At the DFT (r2SCAN) level, rocksalt cadmium telluride in #225 shows a lattice parameter a of 6.085 Å, a D_calc of 7.076 g/cm3, an average nearest-neighbour interatomic distance of 3.042 Å and a d_min(Cd–any atom) of 3.042 Å. Experimentally, CdTe (cubic, F-43m) has a density of 5.85 g/cm³.
At the DFT (PBEsol) level, PbGe3 in C2/m (on the lattice of SnGe3) shows a DOS near E_F (about ±0.2 eV) of 0.112 states/eV per atom.
At the DFT (PBEsol) level, AgLi3 in #225 shows a formation energy of -0.13 eV atom⁻¹.
According to DFT (PBEsol), MoS9W2 in #65 (external pressure of 2 GPa) has a V/N of 26.6 A^3/atom.
According to r2SCAN+rVV10, PtS2Se2Ti in #164 (biaxially strained by +3% in the (0001) plane, cell otherwise fixed) has a calculated band gap of 0.00 eV.
According to DFT (PBEsol), Pb8S3Se5 in P2/m has a calculated direct gap E_g,dir of 0.148 eV.
At the HSE06@PBE level, a 2D slab of AsN2Sb (+0.75% in-plane biaxial strain) shows an E_vac − E_VBM of 5.44 eV.
At the DFT (PBE) level, NiSiV in #216 (+3.38% shear deformation between [001] and [110]) shows a DOS near E_F (about ±0.2 eV) of 1.313 states/eV per atom, a mean magnitude of the group velocity on the Fermi surface of 1.446 10⁵ m/s, a spin polarization near the Fermi level of 78.13 % and a maximum site-projected spin moment of 0.717 μ_B.
At the DFT (PBE) level, TiTa3NbC5 in R3m shows a V/N of 11.0 A^3/atom.
According to DFT (PBE), Ta6PdNi6Ga16 in Fm-3m has a calculated band gap on the k-point mesh, which may exceed the true gap (0 if below 0.1 eV) of 0.00 eV.
According to DFT (PBE), CaSe2Sn in #166 ((11-20)-plane biaxial strain: +2.25%) has a reciprocal of the direction-averaged inverse hole effective mass of 0.289 m₀, a strain energy E_s of 7.611 meV per atom and an average in-plane stress (tensile positive) of 1.940 GPa.
According to DFT (LDA), Ge2Pb3Si in #156 has a DOS near E_F (about ±0.2 eV) of 0.088 states/eV per atom.
According to DFT (r2SCAN), ferroelectric LiTaO3 in R3c (-0.75% uniaxial strain along [11-20]) has a lowest ω_opt(Γ) (< 0 if imaginary) of 145.4 cm^-1.
At the PBE+U level, Mn4Ni3O12Sr in #204 shows a magnetic moment per atom of 0.90 μ_B/atom.
According to DFT (PBEsol), Au2Hf2N3PRb2 in #42 has a reciprocal of the direction-averaged inverse hole effective mass of 0.394 m₀.
According to AM05, FeSi-type manganese monosilicide has a magnetic moment per atom of 0.44 μ_B/atom. In the lab, it shows a saturation moment per atom of 0.2 μB (magnetization measurement).
At the DFT (PBEsol) level, C3GeHf3Sn in #156 (external pressure of 6 GPa) shows a DOS near E_F (about ±0.2 eV) of 0.137 states/eV per atom.
At the SevenNet-l3i5 (machine-learned potential) level, lanthanum aluminum germanide in #109 shows a bulk modulus of 77 GPa.
At the DFT (PBEsol) level, Cd3HgS4 in #8 shows a calculated band gap of 0.63 eV.
According to DFT (PBE), tetragonal perovskite PTO has a calculated direct gap E_g,dir of 2.896 eV.
According to DFT (PBEsol), InNi2O6Sb in #146 ((0001)-plane biaxial strain: -1%) has a maximum site-projected spin moment of 1.378 μ_B, a strain energy E_s of 1.942 meV per atom and an average in-plane stress (tensile positive) of -2.856 GPa. When InNi2O6Sb (R3) is measured, the ordered moment is 1.89 μB (for Ni, at 1.7 K, by neutron diffraction, on a powder).
At the PBE+D3(BJ) level, CaCl2H2K2 in #123 (using the K2CaH2Br2 cell parameters) shows an average nearest-neighbour interatomic distance of 2.647 Å and an average first-shell bond length around the Cl site of 2.719 Å.
At the GW (G₀W₀@LDA) level, cassiterite (tin dioxide) shows a calculated direct gap E_g,dir of 2.175 eV. In the lab, it shows a band gap of 3.6 eV (300 K, optical).
According to DFT (r2SCAN), Sn4SiGe5 in Imm2 (-1.5% uniaxial strain along [010]) has a lattice parameter a of 4.253 Å, a unit-cell edge length b of 4.187 Å, a c-axis lattice parameter of 30.36 Å, a D_calc of 5.320 g/cm3, an average nearest-neighbour interatomic distance of 2.560 Å and a d_min(Sn–first shell) of 2.602 Å.
According to rigid-ion Morse (force field), BaSr2MgGe2O8 in P-3m1 (on the lattice of BaSr2MgSi2O8) (remark: without LO-TO splitting) has a highest optical phonon frequency at Γ of 978 cm^-1.
According to DFT (PBEsol), AlGa5N6 in #8 has a reciprocal of the direction-averaged inverse hole effective mass of 0.469 m₀.
According to DFT (PBE), Ge3N8Sn3 in #6 has a D_calc of 5.559 g/cm3, an average nearest-neighbour interatomic distance of 1.927 Å, a lattice parameter a of 8.340 Å, a unit-cell edge length b of 3.290 Å, a c-axis lattice parameter of 8.426 Å and a conventional-cell β of 117.6 deg.
At the PBE+U level, Sr4FeNbO8 in Cmmm shows a maximum site-projected spin moment of 4.290 μ_B.
According to CHGNet 0.3.0 (machine-learned potential), N2SbTh2 in #139 ((001)-plane biaxial strain: -1%) (remark: without LO-TO splitting) has a highest optical phonon frequency at Γ of 444 cm^-1.
According to DFT (PBE), TaAsO in C2/m has a DOS near E_F (about ±0.4 eV) of 0.277 states/eV per atom.
According to DFT (PBEsol), vacancy-ordered double perovskite Rb2SnCl6 in Fm-3m has a calculated direct gap E_g,dir of 2.449 eV. Experimentally, it has an optical gap of 4.42 eV (powder, diffuse reflectance).
According to r2SCAN+rVV10, CoCu in P63/mmc has a DOS near E_F (about ±0.2 eV) of 0.515 states/eV per atom, a mean magnitude of the group velocity on the Fermi surface of 5.350 10⁵ m/s, a spin polarization near the Fermi level of -43.84 % and a maximum site-projected spin moment of 1.927 μ_B.